[GFN1-xTB (tight binding)] ordered Ge₀.₅Si₀.₅C [R3m], under an applied pressure of 20 GPa: volume = 11.1 Å³/atom
[HSE12s] Hg4SeS2Te [Pm]: energy of mixing from Hg4S3Te and Hg4Se3Te in the Amm2 structure = 4.679 meV/atom
[AM05] Ni₅ZnSe [P4/mmm]: volume = 11.8 Å³/atom
[MACE-MPA-0 (machine-learned potential)] TiNiAl [P6₃/mmc]: elastic constant C44 = 40.35 GPa, Poisson's ratio (Hill average) = 0.321, longitudinal speed of sound in a polycrystal = 6.171 km/s, transverse speed of sound in a polycrystal = 3.167 km/s, elastic Debye temperature = 439.6 K
[DFT-PBEsol] ordered SnS₁.₅Se₀.₂₅Te₀.₂₅ [R3m]: theoretical smallest direct gap = 0.182 eV
[DFT-PBEsol] Mg2CdZn3Te6 [P3m1]: mean electron effective mass = 0.10 m_e
[DFT-r2SCAN] Tl2GeS [I-42d]: density = 7.021 g/cm³, mean distance to the nearest neighbour = 2.682 Å, lattice constant a = 6.168 Å, lattice constant c = 12.77 Å, mean distance from the Tl site to its 4 nearest neighbours = 2.703 Å
[DFT (LDA)] NbN2F4 [P-1] (remark: doubtful: it includes the strain energy of another functional's geometry): formation energy = -2.08 eV/atom
[DFT-PBEsol] ordered In₀.₅GaAl₀.₅O₃ [R-3], (0001) plane strained biaxially by -0.75%: energy relative to the unstrained cell = 1.794 meV/atom, mean in-plane stress, positive in tension = -3.669 GPa
[DFT-r2SCAN] ordered KNa₀.₅Li₀.₅ZnTe₂ [C222]: mean electronic relative permittivity = 5.533, long-wavelength refractive index (mean over directions) = 2.352
[PET-OMAD-S (machine-learned potential)] MgLa₂N₂ [Fmmm]: volume = 19.3 Å³/atom
[BLYP] Sr₂PtNi₃ [R-3m]: density of states within about 0.2 eV of the Fermi level = 0.800 states/eV per atom
[PET-OMat-S (machine-learned potential)] Al₃TiRh₄ [P4/mmm]: shear modulus (Hill average) = 72.86 GPa, Young's modulus (Hill average) = 193.7 GPa, elastic constant C11 = 294.2 GPa, elastic constant C12 = 106.8 GPa, elastic constant C13 = 170.2 GPa, elastic constant C33 = 216.8 GPa
[TPSSh] MgBe5S2Te4 [P3m1], +3% uniaxial strain along [0001], other dimensions held: theoretical band gap = 1.30 eV
[PET-OMat-S (machine-learned potential)] SbAsO₄ [I4₁md]: volume = 12.7 Å³/atom; vs observed: SbAsO4 (P21/m): volume 14.65 Å³/atom (diffraction)
[DFT-r2SCAN] NiPbO₃ [R-3]: density = 6.827 g/cm³, mean distance to the nearest neighbour = 1.924 Å, lattice constant a = 4.906 Å, mean distance from the Pb site to its 6 nearest neighbours = 2.737 Å
[DFT-r2SCAN] ordered Sr₀.₅Ca₀.₅Cl₂ [P4/mmm], 1:1 superlattice (remark: doubtful): hole mass (harmonic mean over directions) = 1.027 m_e
[DFT (LDA)] ZrS₂ [P6₃mc], biaxially strained by -4.5% in the (0001) plane, cell otherwise fixed: energy relative to the unstrained cell = 53.55 meV/atom, mean in-plane stress, positive in tension = -9.887 GPa
[PBEsol+DMFT] NbPtAl₂ [Cmmm]: largest lasting moment of a d shell in the paramagnet = 0.124 μB, largest instantaneous moment of a d shell = 1.711 μB, mass enhancement of the quasiparticles = 1.083
[r2SCAN-L] Nb₃Mn₂Pd [P4/mmm]: volume = 15.1 Å³/atom
[DFT-PBEsol] In4GaP5 [Imm2]: bulk modulus = 70 GPa
[DFT-r2SCAN] YMn2O6 [P-31m]: density of states within about 0.2 eV of the Fermi level = 0.517 states/eV per atom, spin polarisation near the Fermi level = 100 %, shear modulus (Hill average) = 67.24 GPa, Young's modulus (Hill average) = 178.6 GPa, elastic constant C11 = 301.5 GPa, elastic constant C12 = 148.3 GPa
[DFT-r2SCAN] infinite-layer LaNiO₂, (100) plane strained biaxially by -3%: net magnetic moment = 0.23 μB/atom
[PET-MAD-S 1.6 (machine-learned potential)] rock-salt NbC, uniaxial strain ∥ [111]: +2.25%, transverse dimensions constant (remark: without LO-TO splitting): highest zone-center phonon frequency = 412 cm-1; vs observed: unstrained NbC (Fm-3m): zone-centre TO phonon 17 THz (zone-centre optical mode, TO and LO not distinguished)